## HfSi2 in Immm
DFT (PBEsol) results
density: 8.291 g/cc
average distance from each atom to its closest neighbor: 2.674 Å
cell parameter a: 3.106 Å
b lattice parameter: 3.395 Å
lattice constant c: 8.913 Å
minimum Hf–neighbor distance d_min: 2.812 Å
experiment: HfSi2 (C49, Cmcm): density = 8.03 g/cm³

## CuCd in Pm-3m
DFT (r2SCAN) results
density: 9.339 g/cc
average distance from each atom to its closest neighbor: 2.729 Å
cell parameter a: 3.151 Å
mean Cu-site bond distance (CN = 8): 2.729 Å

## Fe2CoCu in P4/mmm
DFT (PBEsol) results
density: 8.832 g/cc
average distance from each atom to its closest neighbor: 2.496 Å

## cubic potassium fluorosilicate, +1.6% uniaxial strain along [001]
DFT (PBE) results
density: 2.579 g/cc
average distance from each atom to its closest neighbor: 1.989 Å
distance from silicon to the closest atom in its first coordination shell: 1.719 Å
d_max from Si to its first coordination shell: 1.724 Å
average transverse strain: -0.480 %
experiment: unstrained K2SiF6 (hieratite, Fm-3m): density = 2.75 g/cm³

## Ni2AlO4 in I4_1/amd
DFT (PBE) results
remark: not the ground state
density: 5.073 g/cc
average distance from each atom to its closest neighbor: 1.864 Å
cell parameter a: 5.712 Å
lattice constant c: 8.362 Å
mean Ni-site bond distance (CN = 6): 2.018 Å

## TeTiO4 in Cmmm
DFT (PBEsol) results
density: 5.439 g/cc
average distance from each atom to its closest neighbor: 1.999 Å
cell parameter a: 6.806 Å
b lattice parameter: 6.819 Å
lattice constant c: 3.151 Å
mean Ti-site bond distance (CN = 6): 1.984 Å

## SrPbRu2O6 in Fm-3m
DFT (PBE) results
density: 7.825 g/cc
average distance from each atom to its closest neighbor: 2.153 Å
cell parameter a: 7.954 Å
mean Pb-site bond distance (CN = 12): 2.812 Å

## NbSi2O6 in C222
DFT (PBE) results
density: 2.705 g/cc
average distance from each atom to its closest neighbor: 1.661 Å
cell parameter a: 4.812 Å
b lattice parameter: 9.958 Å
lattice constant c: 6.279 Å
mean Nb-site bond distance (CN = 4): 1.908 Å

## Hf2Nb2VN5 in I4/mmm
DFT (PBEsol) results
density: 10.46 g/cc
average distance from each atom to its closest neighbor: 2.121 Å
cell parameter a: 3.104 Å
lattice constant c: 21.87 Å
mean Nb-site bond distance (CN = 6): 2.195 Å

## tetragonal germania
DFT (PBEsol) results
density: 6.106 g/cc
average distance from each atom to its closest neighbor: 1.890 Å
cell parameter a: 4.435 Å
lattice constant c: 2.893 Å
mean Ge-site bond distance (CN = 6): 1.900 Å
experiment: density = 6.2777 g/cm³ (rutile, 298 K, X-ray density), a = 4.396 Å (298 K, X-ray powder diffraction)

## MnPtNi6 in Fm-3m, +1.5% uniaxial strain along [001]
DFT (PBEsol) results
density: 11.01 g/cc
average distance from each atom to its closest neighbor: 2.506 Å
distance from nickel to the closest atom in its first coordination shell: 2.506 Å
d_max from Ni to its first coordination shell: 2.532 Å
average transverse strain: -0.534 %

## ZrC2 in I41/amd
DFT (PBE) results
density: 3.767 g/cc
average distance from each atom to its closest neighbor: 2.206 Å
cell parameter a: 4.330 Å
lattice constant c: 10.84 Å
mean C-site bond distance (CN = 3): 2.232 Å

## Mo2Nb3N5 in R-3m
DFT (PBE) results
density: 8.501 g/cc
average distance from each atom to its closest neighbor: 2.185 Å
cell parameter a: 3.130 Å
lattice constant c: 37.35 Å
mean Mo-site bond distance (CN = 6): 2.191 Å

## RuCu3Al8 in C2
DFT (PBEsol) results
density: 4.767 g/cc
average distance from each atom to its closest neighbor: 2.487 Å
cell parameter a: 7.660 Å
b lattice parameter: 6.048 Å
lattice constant c: 7.801 Å
cell angle beta (conventional cell): 101.9 °

## Sr2TiSnO6 in P4/mmm
DFT (PBE) results
density: 5.556 g/cc
average distance from each atom to its closest neighbor: 2.147 Å
cell parameter a: 4.036 Å
lattice constant c: 8.034 Å
mean Sr-site bond distance (CN = 12): 2.850 Å

## vacancy-ordered double perovskite Cs2SnCl6 in Fm-3m, -1% biaxial strain in the (001) plane
DFT (PBEsol) results
density: 3.621 g/cc
average distance from each atom to its closest neighbor: 2.711 Å
distance from tin to the closest atom in its first coordination shell: 2.448 Å
d_max from Sn to its first coordination shell: 2.455 Å
strain perpendicular to the (001) plane: 1.030 %

## SrPbZrTiO6 in F-43m, +2.4% biaxial strain in the (001) plane
DFT (PBE) results
density: 6.346 g/cc
average distance from each atom to its closest neighbor: 2.176 Å
distance from zirconium to the closest atom in its first coordination shell: 2.070 Å
d_max from Zr to its first coordination shell: 2.133 Å
strain perpendicular to the (001) plane: -1.430 %

## GeWSe4 in P2/m
rev-vdW-DF2 results
density: 7.049 g/cc
average distance from each atom to its closest neighbor: 2.546 Å
cell parameter a: 5.811 Å
b lattice parameter: 3.511 Å
lattice constant c: 6.613 Å
cell angle beta (conventional cell): 91.98 °

## MgAg in Cmcm
DFT (r2SCAN) results
density: 5.884 g/cc
average distance from each atom to its closest neighbor: 2.823 Å
cell parameter a: 3.007 Å
b lattice parameter: 10.79 Å
lattice constant c: 4.599 Å
mean Mg-site bond distance (CN = 7): 2.912 Å
experiment: MgAg (beta', Pm-3m): density = 6.013 g/cm³ (single crystal, 350 K)

## Al6S7 in P2_1/m
DFT (PBEsol) results
density: 2.771 g/cc
average distance from each atom to its closest neighbor: 2.393 Å
cell parameter a: 8.325 Å
b lattice parameter: 3.554 Å
lattice constant c: 15.92 Å
cell angle beta (conventional cell): 100.7 °

## MgCd2Co3O6 in P3m1
DFT (PBE) results
density: 5.360 g/cc
average distance from each atom to its closest neighbor: 2.003 Å
cell parameter a: 3.347 Å
lattice constant c: 16.67 Å
mean Co-site bond distance (CN = 4): 1.998 Å

## PbCd3Se4 in R3m
DFT (PBEsol) results
density: 5.849 g/cc
average distance from each atom to its closest neighbor: 2.672 Å
cell parameter a: 4.335 Å
lattice constant c: 45.03 Å
mean radius of the first coordination shell around the selenium site: 2.691 Å

## magnesium sulfide in P6_3mc
DFT (r2SCAN) results
density: 2.073 g/cc
average distance from each atom to its closest neighbor: 2.446 Å
cell parameter a: 4.008 Å
lattice constant c: 12.98 Å
mean Mg-site bond distance (CN = 4): 2.448 Å
experiment: MgS (cubic, Fm-3m): density = 2.68 g/cm³ (298 K)

## ScGa2Al3N6 in P3m1
DFT (PBE) results
density: 4.149 g/cc
average distance from each atom to its closest neighbor: 1.934 Å
cell parameter a: 3.215 Å
lattice constant c: 15.62 Å
mean Sc-site bond distance (CN = 4): 2.050 Å